Computed values

LDA run on spinel cobalt orthosilicate finished: spin polarisation of the electronic states near the Fermi level = -99.76 %, largest local spin magnetic moment μ_spin = 2.598 μ_B; vs observed: Co2SiO4 (Pnma): ordered moment = 3.9 μB (for Co, 4.2 K, Co1 (4a) site, neutron diffraction)
PET-OMat-S (machine-learned potential) run on monoclinic In2AsAlN4 [Pm] (remark: without LO-TO splitting) finished: maximum zone-center phonon frequency (no LO-TO splitting) = 747 cm^-1
PBE+D3(BJ) run on orthorhombic magnesium tin oxide MgSnO2 [Imma], +1% uniaxial strain parallel to [010] finished: a-axis length = 5.533 Å, b lattice parameter = 5.633 Å, unit-cell edge length c = 8.453 Å, calculated density = 4.412 g cm⁻³, average nearest-neighbour interatomic distance = 2.064 Å, shortest O nearest-neighbour distance = 2.010 Å
LDA run on Si2N2O [Cmc21], +1% uniaxial strain along [100] finished: a-axis length = 8.976 Å, b lattice parameter = 5.477 Å, unit-cell edge length c = 4.838 Å, calculated density = 2.798 g cm⁻³, average nearest-neighbour interatomic distance = 1.665 Å, shortest Si nearest-neighbour distance = 1.630 Å; vs observed: Si2N2O (Cmc21): a = 8.872, b = 5.492, c = 4.849 Å (diffraction, on the paper's own axes); unstrained Si2N2O (orthorhombic, Cmc21): density = 2.81 g/cm³ (theoretical density)